Simulation summary

Calculations on As2Se3 (C2/m) with HSE06 yield a calculated VBM–CBM gap of 1.1 eV. Experiment gives As2Se3 (amorphous) an optical gap of 1.75 eV (approximate).

Calculations on K$_2$BaSnTe$_4$ (I$\bar{4}$2m) with HSE06 yield a calculated VBM–CBM gap of 1.6 eV.

With HSE06, we obtain for Gd$_2$Mo$_4$O$_{15}$ (P$\bar{1}$) a calculated VBM–CBM gap of 3.8 eV.

With r2SCAN, we obtain for TmIr$_3$Ge$_7$ (R$\bar{3}$c) (remark: 4f levels left out) a calculated VBM–CBM gap of 0.0 eV.

Calculations on Mg2NbN3 (C2/c) with HSE06 yield a calculated VBM–CBM gap of 2.4 eV.

Calculations on ordered ZnSe$_{0.5}$S$_{0.5}$ (P$\bar{4}$m2) with HSE06 yield a calculated VBM–CBM gap of 2.8 eV.

With HSE06, we obtain for CsNO$_2$ (cesium nitrite) (P3$_1$21) a calculated VBM–CBM gap of 4.2 eV.

With HSE06, we obtain for MgSiO$_3$ (magnesium metasilicate) (P$\bar{1}$) a calculated VBM–CBM gap of 6.2 eV. When MgSiO3 (enstatite, Pbca) is measured, the band gap is 8.8 eV (300 K, normal-incidence specular reflectance).

With DD-RSH-CAM with spin-orbit coupling, we obtain for ZnTiNb$_2$O$_8$ (P2) a calculated VBM–CBM gap of 5.0 eV.

Calculations on K$_3$BiO$_3$ (P2$_1$3) with HSE06 yield a calculated VBM–CBM gap of 4.5 eV.

With r2SCANh, we obtain for Ag2InBSe4 (I-4) a calculated VBM–CBM gap of 1.6 eV.

With r2SCAN, we obtain for Ni2ZrGe (P63/mmc) a calculated VBM–CBM gap of 0.0 eV.

With DD-RSH-CAM with spin-orbit coupling, we obtain for ordered Ga$_{0.5}$Al$_{0.5}$Sb (R3m) a calculated VBM–CBM gap of 0.9 eV.

With DD-RSH-CAM with spin-orbit coupling, we obtain for Ca$_3$PbS$_4$ (R$\bar{3}$m) a calculated VBM–CBM gap of 3.0 eV.

With r2SCAN+rVV10, we obtain for Sc$_4$Bi$_3$Se (P4/mmm) a calculated VBM–CBM gap of 0.0 eV.

With r2SCAN+rVV10, we obtain for NaGe$_3$SbTe$_5$ (R3m) a calculated VBM–CBM gap of 0.9 eV.

Calculations on Y$_2$GeO$_5$ (yttrium oxyorthogermanate) (C2/c) with DD-r2SCANH with spin-orbit coupling yield a calculated VBM–CBM gap of 7.2 eV.

Calculations on AgCoF$_6$ (P$\bar{1}$) with B3LYP yield a calculated VBM–CBM gap of 2.5 eV.

With HSE06, we obtain for Cu$_3$ScS$_3$ (R$\bar{3}$) a calculated VBM–CBM gap of 2.1 eV. Measurements on Cu3ScS3 (trigonal, P-3) find a band gap of 1.86 eV (thermal gap from conductivity).

Calculations on Sr$_2$GaGeP (P2$_1$/m) with r2SCANh yield a calculated VBM–CBM gap of 0.5 eV.

With G0W0 with spin-orbit coupling, we obtain for ZnAs (Pbca) a calculated VBM–CBM gap of 0.9 eV. As measured, ZnAs (Pbca) has a band gap of 0.9 eV (diffuse reflectance).

Calculations on scheelite thulium vanadate with HSE06 (remark: 4f levels left out) yield a calculated VBM–CBM gap of 4.2 eV. In experiments on TmVO4 (I41/amd), the band gap is 3.7 eV (optical measurement).

Calculations on Hf$_2$TiN$_2$ (C2/m) with r2SCAN yield a calculated VBM–CBM gap of 0.0 eV.

Calculations on BiAl(BO3)2 (C2) with r2SCAN0 yield a calculated VBM–CBM gap of 6.7 eV.

With evGW0, we obtain for Mg$_2$ZnO$_3$ (P$\bar{3}$m1) a calculated VBM–CBM gap of 6.3 eV.

With HSE06, we obtain for Zr$_3$AuO (Cmcm) a calculated VBM–CBM gap of 0.0 eV.

With HSE06, we obtain for LiVF3 (R3c) a calculated VBM–CBM gap of 3.8 eV.

Calculations on α-Si3N4 (P31c) with HSE06 yield a calculated VBM–CBM gap of 6.1 eV. Experiment gives Si3N4 (P31c) an optical gap of 5.6 eV (powder, diffuse reflectance edge).

Calculations on CdI2-type magnesium bromide with HSE06+D3 yield a calculated VBM–CBM gap of 5.6 eV. Experiment gives MgBr2 (P-3m1) a band gap of 8.2 eV.

Calculations on Rb$_2$PbO$_3$ (Cmc2$_1$) with HSE06 yield a calculated VBM–CBM gap of 2.7 eV.

With HSE06, we obtain for Ba3SnN (P4/mmm) a calculated VBM–CBM gap of 0.0 eV.

With DD-RSH-CAM with spin-orbit coupling, we obtain for AgIn$_2$PSe$_2$ (I$\bar{4}$m2) a calculated VBM–CBM gap of 1.0 eV.